{"formula": "TiSnBa2O6", "sg": "P4/mmm", "xc": "PW91", "calculated bandgap energy [eV]": 1.89}
{"formula": "Sn2ScKO6", "sg": "P4/mmm", "case": "at 12 GPa", "xc": "DFT-r2SCAN", "calculated bandgap energy [eV]": 2.54}
{"formula": "Cr2WMoSr4O12", "sg": "I4/mmm", "xc": "HSEsol", "remark": "not the ground state; doubtful", "calculated bandgap energy [eV]": 0.00}
{"formula": "anatase TiO2", "experiment": "band gap 3.2 eV (anatase, bulk)", "xc": "GW (G₀W₀@PBE)", "calculated bandgap energy [eV]": 3.58}
{"formula": "BiSbN2F2", "case": "atomically thin sheet", "xc": "HSE06+D3(BJ)", "calculated bandgap energy [eV]": 2.88}
{"formula": "Na3TaNb2O9", "sg": "Amm2", "xc": "HSE06@PBE", "calculated bandgap energy [eV]": 3.97}
{"formula": "YSb", "sg": "Fm-3m", "case": "on the lattice of ScSb", "xc": "DFT-PBEsol", "calculated bandgap energy [eV]": 0.00}
{"formula": "MgPbSSe", "sg": "Pm", "case": "at 2 GPa", "xc": "rev-vdW-DF2", "calculated bandgap energy [eV]": 0.00}
{"formula": "InBAs2", "sg": "P-4m2", "case": "+4.5% biaxial strain in the (001) plane, other dimensions held", "xc": "DFT-PBE", "calculated bandgap energy [eV]": 0.00}
{"formula": "NiCoB2", "sg": "Amm2", "case": "+3% biaxial strain in the (001) plane", "xc": "revPBE", "calculated bandgap energy [eV]": 0.00}
{"formula": "Cd2MgSeTe2", "sg": "P3m1", "case": "-2.4% uniaxial strain along [1-100]", "xc": "HSE06@PBE", "calculated bandgap energy [eV]": 1.52}
{"formula": "Y2O3", "sg": "P-421c", "experiment": "Y2O3 (cubic, Ia-3): band gap 5.6 eV", "xc": "HSE06@PBE", "calculated bandgap energy [eV]": 4.94}
{"formula": "Ag3LaBa2O7", "sg": "Pmmm", "xc": "optB88-vdW", "calculated bandgap energy [eV]": 0.00}
{"formula": "CaSnCl4", "sg": "P4/nmm", "case": "at 3 GPa", "xc": "GLLB-SC", "calculated bandgap energy [eV]": 4.78}
{"formula": "ordered AlSe0.25S0.75", "sg": "P-3m1", "case": "P-3m1 order with 0% unlike pairs", "xc": "PBE+D3(BJ)", "calculated bandgap energy [eV]": 1.27}
{"formula": "CsLuC2O6", "sg": "C2/c", "case": "at 20 GPa", "xc": "MS2", "calculated bandgap energy [eV]": 5.11}
{"formula": "Ta3Zr3Sb4", "sg": "Amm2", "xc": "DFT-PBE", "calculated bandgap energy [eV]": 0.00}
{"formula": "MgZn3O4", "sg": "Cm", "experiment": "Mg0.25Zn0.75O (alloy, wurtzite, P63mc): band gap 3.8 eV (film, 300 K, optical absorption)", "xc": "DFT (LDA)", "calculated bandgap energy [eV]": 1.28}
{"formula": "ZnMg2O3", "sg": "P-3m1", "case": "+1% biaxial strain in the (0001) plane", "xc": "GW (G₀W₀@PBE)", "calculated bandgap energy [eV]": 5.40}
{"formula": "cubic MoSrO3", "sg": "Pm-3m", "xc": "DFT-HSE06", "calculated bandgap energy [eV]": 0.00}
{"formula": "Al2NP", "sg": "R3m", "case": "+1% uniaxial strain along [11-20]", "xc": "revTPSS", "calculated bandgap energy [eV]": 0.00}
{"formula": "emplectite BiCuS2", "case": "+3% uniaxial strain along [100]", "experiment": "unstrained BiCuS2 (Pnma): band gap 1.65 eV (approximate value)", "xc": "GLLB-SC", "calculated bandgap energy [eV]": 1.24}
{"formula": "Zn4S3O", "sg": "Cm", "case": "+1.2% biaxial strain in the (010) plane", "xc": "HSE06@PBE", "calculated bandgap energy [eV]": 1.74}
{"formula": "ReO3-type AlF3", "case": "+2% biaxial strain in the (001) plane, other dimensions held", "experiment": "unstrained AlF3 (R-3c): band gap 11.0 eV (approximate value)", "xc": "GW (G₀W₀@PBE)", "calculated bandgap energy [eV]": 12.07}